First-principles data

hexagonal LaAuSb [#194]; r2SCAN+rVV10; formation energy -1.02 eV/atom
tetragonal MgGaGe [#129]; r2SCAN; density 4.85 g/cm³; cohesive energy 2.83 eV/atom; states at Fermi level 0.258 per eV per atom
orthorhombic NbNi2Ir [#59]; r2SCAN; density 12.78 g/cm³; energy above competing phases 28 meV/atom; cohesive energy 6.12 eV/atom; states at Fermi level 0.40 per eV per atom
K3Au3Sb2 [R-3m]; r2SCAN; volume 30.6 Å³/atom [experiment: volume = 29.83 Å³/atom (diffraction)]
tetragonal LaRuN2 [#123]; PBEsol; resistivity at 300 K of a square wire 8 nm wide 15.6 μΩ cm
monoclinic AuAsI4 [#5]; r2SCAN; magnetic moment 0.00 μB/atom
hexagonal SrCaPb [#194]; r2SCAN; density 5.41 g/cm³; energy above competing phases 66 meV/atom; cohesive energy 2.93 eV/atom; states at Fermi level 0.08 per eV per atom
Ba2H3I [P-3m1]; r2SCAN+rVV10; volume 23.2 Å³/atom
tetragonal BaAg2GeS4 [#121]; r2SCAN (remark: without LO-TO splitting); highest zone-center phonon 389 cm-1
rhombohedral Ba3Pb5S8 [#160], gap: own, wavelength: 589, thickness: 500; r2SCAN+rVV10 with independent particles and r2SCAN+rVV10's gap, where absorption reaches 1 per μm; photon energy at which absorption reaches 1 per μm 1.86 eV
rhombohedral CsTlGe2I6 [#146]; r2SCAN+rVV10; volume 41.1 Å³/atom
orthorhombic Tl3InCl4 [#25]; r2SCAN+rVV10; formation energy -1.15 eV/atom
monoclinic Li3Y4Ir2I6 [#6]; r2SCAN+rVV10; volume 29.3 Å³/atom
orthorhombic YCrB4 [#65]; r2SCAN; formation energy -0.70 eV/atom
cubic Rb2TlAsF6 [#225]; r2SCAN+rVV10; density 4.77 g/cm³; cohesive energy 3.67 eV/atom
monoclinic BHS2 [#9]; r2SCAN; volume 13.9 Å³/atom